1. Se₅S₃Br₄ (Cm): r²SCAN+D4 cell volume per atom 32.4 Å^3/atom
2. Co₃NaS₅ (Cmcm): r2SCAN meta-GGA cell volume per atom 15.2 Å^3/atom
3. Mn₂SbTe (I4̄2d): r2SCAN meta-GGA cell volume per atom 30.9 Å^3/atom
4. Ba2Ag2W3O12 (P1): r2SCAN meta-GGA cell volume per atom 18.0 Å^3/atom
5. RuAcP (P6₃/mmc): r²SCAN+rVV10 cell volume per atom 21.9 Å^3/atom
6. FeNa₂BO₄ (Pc): r²SCAN+U cell volume per atom 11.1 Å^3/atom
7. Cu₂BaGe₂ (Pnma): r2SCAN meta-GGA cell volume per atom 20.7 Å^3/atom
8. CdCa₂S₃ (Immm): r²SCAN+rVV10 cell volume per atom 21.9 Å^3/atom
9. Al₄Co₂Cs₃F₂₁ (C222₁): r²SCAN+rVV10 cell volume per atom 14.1 Å^3/atom
10. NbTa₂B₄ (Immm): DFT (PBE) cell volume per atom 10.5 Å^3/atom
11. Mg₅BaSb₄ (P3̄m1): r2SCAN meta-GGA cell volume per atom 29.3 Å^3/atom
12. Ta3C2 (Fddd): DFT (PBE) cell volume per atom 13.0 Å^3/atom
13. Ra2PbO4 (I4/mmm): r2SCAN meta-GGA cell volume per atom 18.7 Å^3/atom
14. KBiS2 (R-3m): r2SCAN meta-GGA cell volume per atom 27.3 Å^3/atom [lab value: volume = 27.18 Å³/atom (293 K, diffraction)]
15. Li₂HF₃ (R3̄m): DFT (PBE) cell volume per atom 8.6 Å^3/atom
16. Co₄KSe₄ (Cmmm): r2SCAN meta-GGA cell volume per atom 22.9 Å^3/atom
17. Zn₃CuBaP₃ (Cmc2₁): DFT (PBE) cell volume per atom 19.1 Å^3/atom
18. ZrCs₂Te₃ (Cmcm): DFT (PBE) cell volume per atom 57.0 Å^3/atom
19. ordered AgTe₀.₅S₀.₅ (Pca2₁): DFT (PBE) cell volume per atom 24.2 Å^3/atom
20. FeBa₄O₅ (P1): r²SCAN+U cell volume per atom 21.0 Å^3/atom
21. InF (Fm3̄m): DFT (PBE) cell volume per atom 21.8 Å^3/atom
22. Fe₂Ba₄Te₄I₅ (I4/m): r²SCAN+rVV10 cell volume per atom 37.7 Å^3/atom
23. Ga₃Sc (P6₃/mmc): r2SCAN meta-GGA cell volume per atom 17.1 Å^3/atom [lab value: Ga3Sc (Pm-3m): volume = 17.17 Å³/atom (diffraction)]
24. RhBO₃ (R3̄c): r²SCAN+U cell volume per atom 9.0 Å^3/atom